Simulation summary

We ran AM05 on lutetium nitride (space group F-43m, No. 216) and found that its volume per atom is 16.3 Å3/atom. Experimentally, LuN (Fm-3m) has a volume of 13.53 Å³/atom (diffraction).